Computed values

Calculations on GaNbSe2Te2 [P-6m2] with r2SCAN+D3(BJ) yield a cell volume per atom of 24.0 Å³ per atom. Calculations on trigonal Mg3Zn3S5Se [P3m1] (-1.5% uniaxial strain along [11-20]) with r2SCAN meta-GGA yield a cell volume per atom of 21.4 Å³ per atom. Calculations on monoclinic GeBiSbSe4 [Cm] with rev-vdW-DF2 yield a cell volume per atom of 26.7 Å³ per atom. Calculations on rhombohedral calcium nitride chloride [R-3m] (-1% uniaxial strain along [0001]) with DFT (PBEsol) yield a cell volume per atom of 18.3 Å³ per atom. Calculations on monoclinic AgCu4Al5 intermetallic [C2/m] with PET-OMat-S (machine-learned potential) yield a cell volume per atom of 14.8 Å³ per atom. Calculations on monoclinic Pt3TeSSe4 [Cm] (at 3 GPa) with r2SCAN+D3(BJ) yield a cell volume per atom of 20.0 Å³ per atom. With PET-MAD-S 1.6 (machine-learned potential), we obtain for CaGa5 [F-43m] (at 0.5 GPa) a cell volume per atom of 19.5 Å³ per atom. With SevenNet-l3i5 (machine-learned potential), we obtain for Pd3Pt3Si2 [Pmmm] a cell volume per atom of 14.8 Å³ per atom. With PET-OMat-S (machine-learned potential), we obtain for Fe4Ni [C2/m] a cell volume per atom of 11.6 Å³ per atom. With DFT (PBE), we obtain for Ba2H3NSe6 [P-62m] a cell volume per atom of 25.1 Å³ per atom. In experiments on CaCoSi2O6 (C2/c), the volume is 11.09 Å³/atom (diffraction). With MACE-MPA-0 (machine-learned potential), we obtain for monoclinic CaCoSi2O6 [C2/c] a cell volume per atom of 11.6 Å³ per atom. Calculations on monoclinic SrPbHfTiO6 [Pm] (at 6 GPa) with PET-OMat-S (machine-learned potential) yield a cell volume per atom of 13.0 Å³ per atom. With DFT (PBEsol), we obtain for tetragonal lithium tetrathiophosphate [I-42m] (at 2.5 GPa) a cell volume per atom of 18.0 Å³ per atom. With DFT (PBEsol), we obtain for orthorhombic Ca3SiSe [Imma] a cell volume per atom of 29.9 Å³ per atom. With DFT-LDA, we obtain for rhombohedral magnesium titanium hafnium oxide (Mg2TiHfO6) [R3] a cell volume per atom of 10.5 Å³ per atom. With MACE-MPA-0 (machine-learned potential), we obtain for tetragonal La3Ti2N3O4 [I-4m2] a cell volume per atom of 13.5 Å³ per atom. With PBE+U, we obtain for orthorhombic holmium europium tungsten boride (Ho2EuWB7) [Cmcm] a cell volume per atom of 12.1 Å³ per atom. In the lab, Y2SiO5 (C2/c) shows a volume of 13.83 Å³/atom (diffraction). With DFT (PBE), we obtain for orthorhombic yttrium oxyorthosilicate [Cmcm] a cell volume per atom of 13.5 Å³ per atom. With DFT-LDA, we obtain for trigonal Pb2Si4CGe5 [P3m1] a cell volume per atom of 20.5 Å³ per atom. In experiments on Ga2O3 (C2/m), the volume is 10.44 Å³/atom (273 K, diffraction). Calculations on Ga2O3 [R3m] with SevenNet-l3i5+D3(BJ) (machine-learned potential) yield a cell volume per atom of 10.4 Å³ per atom. Calculations on rhombohedral B6N5P [R32] (at 1 GPa) with GFN1-xTB (tight binding) yield a cell volume per atom of 9.8 Å³ per atom. With rigid-ion Morse (force field), we obtain for orthorhombic Ge3SiO8 [Cmmm] (+0.5% biaxial strain in the (001) plane) a cell volume per atom of 9.2 Å³ per atom. Calculations on monoclinic Ta2TiCN2 [Cm] with SevenNet-l3i5 (machine-learned potential) yield a cell volume per atom of 11.5 Å³ per atom. Calculations on Hf3NbO8 [P4/mmm] with r2SCAN meta-GGA yield a cell volume per atom of 10.7 Å³ per atom.